{"formula": "Ti6Ru2CoNiCu2", "sg": "I4mm, #107", "xc": "HSE12", "calculated band gap [eV]": 0.00}
{"formula": "tantalum trialuminide", "sg": "Pm-3m, #221", "xc": "r2SCAN meta-GGA", "frequency of the lowest Γ-point optical mode (negative values denote imaginary frequencies) [cm-1]": 205.9}
{"formula": "MgScHf", "sg": "P3m1, #156", "xc": "optPBE-vdW", "volume per atom [A^3/atom]": 23.2}
{"formula": "cubic BAs", "sg": "F-43m", "xc": "PET-OMAD-S (machine-learned potential)", "volume per atom [A^3/atom]": 13.6, "measured": "volume = 13.63 Å³/atom (diffraction)"}
{"formula": "Tl2TiBr6", "sg": "C2/m", "case": "on the lattice of Tl2ZrBr6", "xc": "WC", "calculated band gap [eV]": 1.43}
{"formula": "MnFe2Al3", "sg": "P4/mmm, #123", "xc": "DFT (PBEsol)", "elastic stiffness coefficient c13 [GPa]": 138.7, "elastic stiffness coefficient c33 [GPa]": 249.9, "elastic stiffness coefficient c44 [GPa]": 144.6, "highest spin magnetic moment among all atomic sites [μ_B]": 2.158, "ν_VRH": 0.260, "longitudinal acoustic velocity (polycrystalline average) [km s⁻¹]": 7.319}
{"formula": "BaB2HfO6", "sg": "R-3, #148", "case": "+2% [11-20] uniaxial strain, lateral dimensions fixed", "xc": "DFT (PBEsol)", "remark": "without LO-TO splitting", "top zone-centre optical mode [cm-1]": 1235}
{"formula": "NaGaGe", "sg": "P63/mmc, #194", "xc": "r²SCAN0", "calculated minimum direct band gap [eV]": 1.669}